Calculated properties

the cesium mercury chloride Cs2HgCl4 [Pnma, No. 62] was studied in rev-vdW-DF2, where its single-crystal elastic constant C33 equals 13.9 GPa, its single-crystal elastic constant C44 equals 1.0 GPa and its single-crystal elastic constant C66 equals 2.5 GPa. As measured, BiSeI (Pnma) has a volume of 32.34 Å³/atom (293 K, diffraction). Within rev-vdW-DF2, BiSeI [Pnma, No. 62] is found to have a volume of 33.0 Å³ per atom.